compound, space group, system, functional, remark, ω_max(Γ) [cm^-1], experimental value
GeSi3, P3m1, "+2% biaxial strain in the (10-10) plane, other dimensions held", DFT (LDA), without LO-TO splitting, 478, "Si0.75Ge0.25 (diamond-type random alloy, Fd-3m): highest zone-centre phonon = 502 cm⁻¹ (film, 300 K, Raman scattering)"
CuInCl4, R-3m, -, MACE-MPA-0 (machine-learned potential), without LO-TO splitting, 392, -
Hf3Ti3PtAl2, Amm2, -, MACE-MPA-0 (machine-learned potential), without LO-TO splitting, 281, -
TaMo2ReS8, Pmm2, -, PET-OMAD-S+D3(BJ) (machine-learned potential), without LO-TO splitting, 465, -
ordered Sc0.5In0.5N, R-3m, -, DFT-PBE, without LO-TO splitting, 593, -
InBiGe2P4, I-4, -, PET-OMat-S (machine-learned potential), without LO-TO splitting, 324, -
hexagonal BN, -, +1.5% shear strain between [11-20] and [1-100], optB88-vdW, without LO-TO splitting, 1362, "unstrained BN (hexagonal, P63/mmc): highest zone-centre phonon = 1370 cm⁻¹ (Lorentz oscillator parameters from literature infrared data)"
wurtzite GaN, P63mc, +3.6% biaxial strain in the (0001) plane, Stillinger-Weber (force field), without LO-TO splitting, 829, "unstrained GaN (P63mc): highest zone-centre phonon = 692 cm⁻¹ (300 K, inelastic x-ray scattering)"